tetragonal AuTa in No. 129, -1.2% uniaxial strain parallel to [100] by r²SCAN → electronic density of states near the Fermi level (within about 0.2 eV) 0.718 states/eV per atom, average electron speed at the Fermi level 5.391 10⁵ m/s, uniaxial stress σ (positive in tension) -2.886 GPa
orthorhombic PtMo in No. 51, under biaxial strain of -1.6% in the (010) plane by GGA-PBEsol → electronic density of states near the Fermi level (within about 0.2 eV) 0.762 states/eV per atom, average electron speed at the Fermi level 3.546 10⁵ m/s, strain energy 15.49 meV per atom, ⟨σ_∥⟩ (tension positive) -10.33 GPa
triclinic ordered WSe0.5S0.5Te in No. 1 by HSE06+D3(BJ) → average volume per atom 21 Å^3/atom
tetragonal Ca3AsBrCl2 in No. 123 by vdW-DF2 (remark: without LO-TO splitting) → ω_max(Γ) 229 cm^-1
Fe3Ge in Fm-3m by WC → magnetic moment per atom 1.4 μB/atom [experiment: saturation moment per atom 1.323 μB (saturation magnetisation)]
cubic GaCuPtIr in No. 216 by r²SCAN → e-ph coupling constant 0.143, electronic mean free path at room temperature 27.37 nm
rhombohedral Ga2AlLaO6 in No. 148 by GGA-PBEsol → static relative permittivity 15
orthorhombic ordered Mo1.5W0.5IrCu in No. 21 by r2SCAN+SOC → electronic density of states near the Fermi level (within about 0.4 eV) 0.884 states/eV per atom, enthalpy of mixing ΔH_mix from the I4/mmm end members W2IrCu and Mo2IrCu -2.062 meV per atom
hexagonal ordered Ba0.5Ca0.5Se in No. 194 by HSE → calculated lowest direct bandgap 3.347 eV
hexagonal BaSbSi in No. 187 by GGA-PBEsol (remark: without LO-TO splitting) → ω_max(Γ) 207 cm^-1
trigonal TiHf2GeC4 in No. 156 by MACE-MPA-0+D3(BJ) (machine-learned potential) (remark: doubtful: it relaxed to a cell whose proportions differ from the given one's by over 8%) → bulk modulus 130 GPa
monoclinic YInSc2N4 in No. 8 by r²SCAN → average volume per atom 13 Å^3/atom
rock salt AgCl in No. 225 by GGA-PBEsol → average volume per atom 20 Å^3/atom [experiment: volume 21.33 Å³/atom (diffraction)]
W2IrPt in Pmmm by vdW-DF-cx → ΔE_f -0.3 eV per atom
rhombohedral TaK7O6 in No. 146 by r2SCAN+D3(BJ) → average ε_∞ 3.143, mean long-wavelength refractive index 1.773, extraordinary minus ordinary refractive index -0.058
monoclinic NbTaSi3As in No. 8 by GGA-PBEsol → ΔE_f -0.2 eV per atom
tetragonal PtSrSi3 in No. 107 by r²SCAN → ΔE_f -0.7 eV per atom
trigonal MnHf3P4 in No. 156 by GGA-PBEsol → C33 269.9 GPa, C44 140.3 GPa, isotropic Poisson ratio (VRH) 0.273, isotropic aggregate V_P 5.533 km/s, S-wave velocity of the polycrystalline material 3.090 km/s, Θ_D (elastic) 407.3 K
Ba2CdSeO6 in Fm-3m by MACE-MPA-0+D3(BJ) (machine-learned potential) → average volume per atom 14 Å^3/atom
hexagonal SnCoMg2 in No. 194, -2% uniaxial strain parallel to [11-20] by r²SCAN → average volume per atom 18 Å^3/atom
tetragonal AlInNbHf in No. 99 by HSE (remark: without LO-TO splitting) → ω_max(Γ) 328 cm^-1
rhombohedral InLi2RbBr6 in No. 148 by GGA-PBEsol → directional harmonic mean hole mass ⟨1/m_h*⟩⁻¹ 1.202 m_e, G_VRH 7.00 GPa, aggregate Young's modulus Y (VRH) 17.86 GPa, C11 30.59 GPa, C12 9.86 GPa, C13 5.77 GPa
rhombohedral AlSiS in No. 166, +1.5% (0001) biaxial strain, out-of-plane dimension fixed by MACE-MPA-0+D3(BJ) (machine-learned potential) → strain energy 4.474 meV per atom, ⟨σ_∥⟩ (tension positive) 2.278 GPa
KNaCd2Bi2 in P4mm, on the lattice of KNaMg2Bi2 by PET-MAD-S 1.6 (machine-learned potential) (remark: without LO-TO splitting) → ω_max(Γ) 132 cm^-1
SrZrF6 in Fm-3m by HSE06+BSE → lowest direct exciton binding energy 3.903 eV, E_opt (first bright exciton) 6.111 eV, refractive index n at 589 nm with electron-hole interaction 1.443
MgZnSe2 in I-42d by PET-OMat-S (machine-learned potential) → ΔE_f -1.0 eV per atom
monoclinic MoGeO2 in No. 12 by r²SCAN → minimum first-shell coordination distance d_min of Mo 2.102 Å, d_max from Mo to its first coordination shell 2.103 Å
NiAs-type ScTe in No. 194 by HISS → electronic density of states near the Fermi level (within about 0.2 eV) 0.446 states/eV per atom
cubic AgLiPtSb in No. 216 by AM05 → average volume per atom 17 Å^3/atom
tetragonal Cd4RbP2As in No. 123 by sX-LDA → electron effective mass m* 0.08 m_e
hexagonal ZnCdMgO3 in No. 186 by GGA-PBEsol → wavenumber of the lowest-lying optical phonon at the Brillouin zone centre (negative if imaginary) 34.77 cm^-1
Mg5S2SeTe2 in R3m by HSE → electron effective mass m* 0.24 m_e